Simulation summary

We ran DFT-PBEsol on orthorhombic MnPd4Cu2Ni2 (Imm2) and found that its largest spin moment on one atom is 3.470 μB and its energy of mixing from MnPd4Cu4 and MnPd4Ni4 in the I4/mmm structure is 10.59 meV/atom. When cubic Rb3CrH6 (Fm-3m) is calculated with optB86b-vdW+SOC, the largest spin moment on one atom is 2.915 μB and the largest orbital moment on one atom, in size is 0.017 μB. We ran BEEF-vdW on the (001) surface of CsTiTe2 (C2/c) (11.8 Å film) and found that its largest spin moment on one atom is 0.952 μB. We ran DFT-PBEsol on tetragonal ferric vanadate (I-4m2) and found that its largest spin moment on one atom is 3.512 μB. As measured, FeVO4 (P-1) has an ordered moment of 4.51 μB (for Fe, the largest of three sites, along the ellipse's major axis, at 2 K, by neutron diffraction). We ran HLE16 on monoclinic K2RuF2Cl4 (C2/m) and found that its largest spin moment on one atom is 1.732 μB. We ran BLYP+U on tetragonal K3FeO2 (P41212) and found that its largest spin moment on one atom is 2.930 μB. When the (001) facet of monoclinic FeTeO3F (P21/c) (slab thickness = 12.3 Å) is calculated with r2SCAN+rVV10 (remark: not the ground state), the largest spin moment on one atom is 3.960 μB. We ran DFT-HSE06 on orthorhombic FeCoNi6 (Cmcm) and found that its largest spin moment on one atom is 3.414 μB. When rhombohedral MgV2HfO6 (R3) is calculated with optB88-vdW, the largest spin moment on one atom is 1.855 μB. We ran DFT-PBEsol on the (10-10) surface of GdLa2O3 (P-3m1) (6.1 Å film) (remark: doubtful: the result may have an error that comes from the set-up or the analysis) and found that its largest spin moment on one atom is 6.805 μB. When the (100) facet of tetragonal ZrTiSn (I4/mmm) (slab thickness = 7.9 Å) is calculated with DFT-r2SCAN (remark: doubtful), the largest spin moment on one atom is 1.554 μB. When W substituting for Ca in CaF2 (Fm-3m) (1 in 8) is calculated with DFT-r2SCAN (remark: doubtful: two programs disagree under PBEsol), the largest spin moment on one atom is 2.349 μB.